First-principles data

Bi<sub>2</sub>Te<sub>2</sub>S (space group R3m) by HSE06@PBE => calculated minimum direct energy gap 0.970 eV; vs observed: Bi2Te2S (R-3m): band gap 0.22 eV (polycrystal, from the Seebeck coefficient against temperature)
ZrTiCo2P2 (space group P-4m2) by DFT (LDA) => Debye characteristic temperature from elastic data 558.1 K
potassium nitrate-IV by DFT (LDA) => volume per atom 13.9 Å^3/atom; vs observed: volume 15.96 Å³/atom (298 K, diffraction)
SnSi3O8 (space group P2/m) by PET-OMAD-S (machine-learned potential) => volume per atom 8.9 Å^3/atom
MgTe (magnesium telluride) (space group Fm-3m) by HSE06@PBE => calculated minimum direct energy gap 3.179 eV; vs observed: MgTe (F-43m): band gap 3.6 eV
BaGeF<sub>6</sub> (barium hexafluorogermanate) (space group R-3m), (0001) in-plane biaxial strain of +0.8% by MACE-MPA-0 (machine-learned potential) => volume per atom 14.8 Å^3/atom; vs observed: unstrained BaGeF6 (R-3m): volume 13.63 Å³/atom (diffraction)
LaCuNCl (space group R3m), pressure: 6 GPa by HSEsol => calculated energy band gap 3.14 eV
Si<sub>3</sub>Ge<sub>2</sub>Sn (space group P3m1) by DFT (LDA) => G<sub>H</sub> 53.63 GPa, Young's modulus (Voigt–Reuss–Hill average) 130.5 GPa, C<sub>11</sub> 154.5 GPa, C<sub>12</sub> 41.10 GPa, C<sub>13</sub> 33.45 GPa, C<sub>33</sub> 167.2 GPa
ZrSi<sub>4</sub>C<sub>5</sub> (space group R3m) by DFT (PBE) => frequency of the lowest Γ-point optical mode (negative values denote imaginary frequencies) 47.01 1/cm
BaCuCoAs2 (space group I-4m2), -3% biaxial strain in the (001) plane, other dimensions held by DFT (PBE) => magnetization M 0.16 Bohr magnetons per atom
LaYAl<sub>2</sub>O<sub>6</sub> (space group I-42m), uniaxial ε_[001] = +1%, ε<sub>⊥</sub> = 0 by DFT (PBEsol) => calculated minimum direct energy gap 3.536 eV
orthorhombic silicon diselenide (space group Ibam), (001) in-plane biaxial strain of +0.75% by rev-vdW-DF2 => directionally averaged hole effective mass (harmonic mean) 1.265 m_0
Ga3AlN4 (space group Cm), +3% biaxial strain in the (100) plane by DFT (LDA) => volume per atom 11.5 Å^3/atom
In<sub>2</sub>WO<sub>6</sub> (space group P4<sub>2</sub>/mnm), (001) in-plane biaxial strain of -2% by PET-MAD-S 1.6 (machine-learned potential) => total energy per atom referenced to zero strain 9.839 meV atom⁻¹, average in-plane normal stress (+ tensile, − compressive) -6.567 GPa
FeScO2Cl2, sheet by DFT (PBEsol) (remark: not the ground state) => ⟨d<sub>NN</sub>⟩ 2.160 angstrom, thickness between the outermost atoms 5.322 angstrom, lattice parameter a 3.353 angstrom, b lattice parameter 3.899 angstrom, mean Sc-site bond distance (CN = 4) 2.080 angstrom
Pt<sub>2</sub>Al (space group P6<sub>3</sub>/mmc) by SevenNet-l3i5 (machine-learned potential) (remark: without LO-TO splitting) => top zone-centre optical mode 327 1/cm